DFT results

| compound | symmetry | method | remark | result | measured |
|---|---|---|---|---|---|
| intermetallic NiCu | C2/m, No. 12 | AM05 | - | mean Fermi velocity 2.321 10⁵ m/s | - |
| tantalum titanium silicide (TaTiSi2) | Cmmm, No. 65 | r2SCAN | doubtful | mean Fermi velocity 4.786 10⁵ m/s | - |
| hafnium nitride (HfN) | P63/mmc, No. 194 | PBEsol | doubtful | mean Fermi velocity 5.175 10⁵ m/s | - |
| CsCl-type LiAg | Pm-3m | LDA (VWN) | doubtful | mean Fermi velocity 8.634 10⁵ m/s | - |
| TiVMnFe | P4mm | PBE | - | mean Fermi velocity 3.598 10⁵ m/s | - |
| titanium molybdenum nitride (TiMoN2) | P-3m1, No. 164 | PBE | - | mean Fermi velocity 3.576 10⁵ m/s | - |
| AuCu3-type YIn3 | Pm-3m, No. 221 | r2SCAN+rVV10 | doubtful | mean Fermi velocity 6.801 10⁵ m/s | - |
| TaVC | P3m1 | PBEsol | doubtful | mean Fermi velocity 2.430 10⁵ m/s | - |
| PdCoO2 delafossite | - | PW91 | - | mean Fermi velocity 3.709 10⁵ m/s | - |
| O'3-NaNiO2 | C2/m, No. 12 | PBEsol | - | mean Fermi velocity 1.445 10⁵ m/s; largest spin moment on one atom 0.701 μB | ordered moment = 1 μB (monoclinic Jahn-Teller distorted layered structure, powder, for Ni, neutron diffraction) |
| ε-HfH2 | I4/mmm, No. 139 | optB88-vdW | doubtful | mean Fermi velocity 5.145 10⁵ m/s | - |
| barium silicide (BaSi) | Cmcm, No. 63 | revPBE+D3(BJ) | doubtful | mean Fermi velocity 2.750 10⁵ m/s | - |
| Co2PBr | P-6m2 | PBEsol | - | mean Fermi velocity 1.952 10⁵ m/s | - |
| ordered TiSe0.5S0.5 | Imm2, No. 44 | r2SCAN | doubtful | mean Fermi velocity 2.612 10⁵ m/s | - |
| hcp Cd | P63/mmc | PBE | - | mean Fermi velocity 12.60 10⁵ m/s | - |
| L12 Cu3Au | Pm-3m | WC | doubtful | mean Fermi velocity 8.389 10⁵ m/s | - |